Computed values

ε-TiO was studied in r2SCAN meta-GGA, where its cell length a equals 4.988 Å, its lattice parameter c equals 2.875 Å, its calculated density equals 5.136 g/cm^3, its avg. NN distance r$_{NN}$ equals 2.012 Å and its minimum distance from Ti to any other atom equals 1.968 Å. As measured, it has a = 4.994, c = 2.877 Å (single crystal, X-ray diffraction). As measured, TiO (phase not stated) has a density of 4.95 g/cm³ (298 K).
Within r2SCAN meta-GGA, Y$_{4}$Hf$_{2}$As$_{5}$P [Cm, no. 8] (+1.2% uniaxial strain along [010]) is found to have a cell length a of 20.70 Å, a b lattice parameter of 4.022 Å, a lattice parameter c of 6.867 Å, a calculated density of 6.876 g/cm^3, an avg. NN distance r$_{NN}$ of 2.779 Å and a shortest Y–X distance (X in the first shell) of 2.838 Å.
Within r²SCAN+D3(BJ), C$_{18}$H$_{12}$N$_{2}$O$_{2}$ [C2, no. 5] (at 4 GPa) is found to have a cell length a of 14.28 Å, a lattice parameter c of 4.954 Å, a calculated density of 1.723 g/cm^3, an avg. NN distance r$_{NN}$ of 1.159 Å, a shortest C–X distance (X in the first shell) of 1.074 Å and a maximum distance from C to its first-shell neighbors of 1.449 Å.
MgAl$_{2}$GeO$_{6}$ [P-3m1, no. 164] was studied in HSE06+D3, where its cell length a equals 2.949 Å, its lattice parameter c equals 13.98 Å, its calculated density equals 3.893 g/cm^3, its avg. NN distance r$_{NN}$ equals 1.818 Å, its shortest Al–X distance (X in the first shell) equals 1.685 Å and its maximum distance from Al to its first-shell neighbors equals 1.804 Å.
Within PBE+U, K$_{2}$Ni$_{2}$O$_{3}$ [P4$_{3}$2$_{1}$2, no. 96] is found to have a cell length a of 6.228 Å and a lattice parameter c of 10.96 Å.
Within r2SCAN meta-GGA, Pd$_{5}$Zn$_{3}$ [Cmmm, no. 65] (-3% biaxial strain in the (010) plane) is found to have a cell length a of 6.643 Å, a b lattice parameter of 8.512 Å, a lattice parameter c of 3.950 Å, a calculated density of 10.83 g/cm^3, an avg. NN distance r$_{NN}$ of 2.557 Å and a shortest Pd–X distance (X in the first shell) of 2.470 Å.
Within r²SCAN+D3(BJ), Hf$_{2}$S$_{3}$Se [Fmm2, no. 42] (at 12 GPa) is found to have a cell length a of 5.907 Å, a lattice parameter c of 7.795 Å, a calculated density of 8.841 g/cm^3, an avg. NN distance r$_{NN}$ of 2.494 Å and a mean distance d$_{avg}$ of the 10 nearest atoms from the Hf site of 2.705 Å.
Fe$_{2}$Co [P-3m1, no. 164] was studied in DFT (PBEsol), where its cell length a equals 3.954 Å, its lattice parameter c equals 2.435 Å, its calculated density equals 8.591 g/cm^3, its avg. NN distance r$_{NN}$ equals 2.420 Å, its shortest Co–X distance (X in the first shell) equals 2.420 Å and its maximum distance from Co to its first-shell neighbors equals 2.435 Å.